Simulation summary

Na2MgCdF6 (R3)
functional: SevenNet-0 (machine-learned potential)
bulk modulus: 54 GPa

CIF3 (iodotrifluoromethane) (Cmc21)
functional: SevenNet-l3i5+D3(BJ) (machine-learned potential)
volume: 20.5 Å³/atom

AlBN2 (P-4m2), -3% isotropic strain within the (110) plane
functional: PBEsol
lattice constant a: 2.787 Å
lattice constant c: 7.976 Å
density: 3.533 g/cm³
mean distance to the nearest neighbour: 1.692 Å
shortest distance from N to its first shell of neighbours: 1.620 Å
longest distance from N to its first shell of neighbours: 1.818 Å

C22H32Te4 (P-1)
functional: rVV10
formation energy: -0.05 eV/atom

SnMoSe4 (Cm)
functional: PBEsol+DMFT
largest lasting moment of a d shell in the paramagnet: 0.169 μB
largest instantaneous moment of a d shell: 1.803 μB
mass enhancement of the quasiparticles: 1.089

Zn3Pb4S3Se4 (R3m)
functional: r2SCAN
remark: doubtful: it includes the strain energy of another functional's geometry
formation energy: -0.57 eV/atom

Li2Ta2SeTe3 (P3m1)
functional: MN15-L
theoretical band gap: 0.69 eV

ZnPbSn4N2 (P-6m2)
functional: HSE06
theoretical band gap: 0.00 eV

LuScTl2Se4 (P2/m)
functional: PBEsol
remark: doubtful
electron effective mass: 0.73 m_e

MgBe2S3 (Cc)
functional: HSE06
theoretical smallest direct gap: 4.383 eV
median energy of the optical transitions: 8.488 eV

Y2AsSb (P4/mmm)
functional: HSE06
theoretical band gap: 0.00 eV

Pb4SnS2Se3 (R-3m)
functional: PBEsol
formation energy: -0.53 eV/atom

C6H10N4O (P-1)
functional: r2SCAN+D3(BJ)
volume: 9.8 Å³/atom
expt.: volume = 10.34 Å³/atom (123 K, diffraction)

Nb2AlC MAX phase (P63/mmc), shear strain of +1.2% between the [1-100] and [11-20] directions
functional: r2SCAN
mean distance to the nearest neighbour: 2.350 Å
shortest distance from C to its first shell of neighbours: 2.179 Å
longest distance from C to its first shell of neighbours: 2.190 Å

Y2Pb (P4/nmm), on the lattice of Y2Sb
functional: rMS-RPBEl
density of states within about 0.2 eV of the Fermi level: 0.586 states/eV per atom

Mg5S4Te (I-4)
functional: SevenNet-0 (machine-learned potential)
volume: 24.9 Å³/atom

RbPrO2 (R-3m)
functional: SevenNet-0 (machine-learned potential)
volume: 19.6 Å³/atom

TaCu3 (Pmmn)
functional: BEEF-vdW
theoretical band gap: 0.00 eV

CO2 (carbon dioxide) (P42/mnm), P = 1 GPa
functional: r2SCAN+rVV10
electron effective mass: 0.74 m_e

Cu3AuTe2 (I4132)
functional: r2SCAN
theoretical band gap: 0.00 eV

Lu2Pd3ZnSi4 (P-4m2)
functional: HISS
remark: doubtful
density of states within about 0.2 eV of the Fermi level: 0.256 states/eV per atom

V3Ru2Fe2 (C2/m), spins parallel
functional: HISS
magnetic moment: 0.21 μB/atom

CoCu2Al4 (R-3m)
functional: SevenNet-0 (machine-learned potential)
bulk modulus: 120 GPa

Mo3Se4Te2 (P3m1), P = 3 GPa
functional: HSE06+D3(BJ)
theoretical smallest direct gap: 1.173 eV